Hf2ZrTiN4 [P3m1], C substituting for N (next to 6 Hf), 1 in 16 by PBEsol -> energy of substitution 2.10 eV
Co5Ge3 [P6_3/mcm, #193] by PBEsol -> K0 157 GPa
Ti4Mo2CoNi [I4/mmm] by SevenNet-l3i5 (machine-learned potential) -> polycrystalline shear modulus in the Voigt-Reuss-Hill approximation 52.48 GPa, Young's modulus E in the Hill approximation 143.9 GPa, maximum zone-centre phonon frequency ω_max of the modelled cell 261.0 1/cm, ΔE_mix vs. P4/mmm Ti2MoNi and P4/mmm Ti2MoCo -3.616 meV per atom, isotropic Poisson ratio (VRH) 0.372, aggregate compressional wave velocity VP 5.989 km s⁻¹
TaWMo4P6 [P1, #1], neutral V(Mo) center (site 4 of 4), 36-atom cell, μi = μi(pure element) by MACE-MPA-0 (machine-learned potential) -> ΔEf 2.00 eV
(1 0 0) Ti7Nb3 surface [C2/m, #12], 13.0 Å thick by PBEsol -> surface energy γ 2.28 J/m^2
(1 0 1) Zr4CuGa surface [P4/mcc, #124], 4.1 Å thick by r2SCAN -> ⟨dNN⟩ 2.721 Å, separation of the film's two opposite outermost atomic planes 2.616 Å, smallest interatomic separation 2.535 Å
Ag4Cu3Al [R3m, #160], Pd(Ag) center (site 1 of 4), substituted fraction x = 1/16 by vdW-DF3-opt1 -> density of states within about 0.4 eV of the Fermi energy 0.284 states/eV per atom
MgZn5O6 [C2/m, #12] by HISS -> computed band gap Eg 4.18 eV
Ti6Pt7Al16 [Fm-3m, #225] by r²SCAN+SOC -> density of states within about 0.4 eV of the Fermi energy 0.286 states/eV per atom
Sc3Ru2Co [P4/mmm], (101) surface, 11.9 Å film by PBEsol -> surface energy γ 2.30 J/m^2
BaAuZnGa2 [I-4m2, #119] by PET-OMat-S (machine-learned potential) -> K0 48 GPa
MnSnSe4 [P2/m, #10], two-dimensional (2D) nanosheet, 2-layer slab by r2SCAN -> density of states within about 0.2 eV of the Fermi energy 0.159 states/eV per atom, near-EF spin polarization 35.79 %, largest single-site spin moment (m_max) 3.401 Bohr magnetons
RhTeBr [P3m1, #156], Mn(Rh) center, substituted fraction x = 1/9 by rVV10 -> energy of substitution 0.33 eV
α-Zr2N2S, O(N) center, substituted fraction x = 1/12 by TASK -> computed maximum gap around the Fermi energy 1.429 eV, computed gap between the highest occupied and lowest unoccupied levels 0.000 eV; vs observed: Zr2N2S (P63/mmc): optical gap 2.9 eV (film, nanostructure, 99 nm, ellipsometry)
CaPbMoO5 [Imm2, #44] by vdW-DF-C09 -> atomic volume 16.5 Å3/atom
CaCoO2 [Cmmm, #65] by HSE06 -> largest single-site spin moment (m_max) 2.664 Bohr magnetons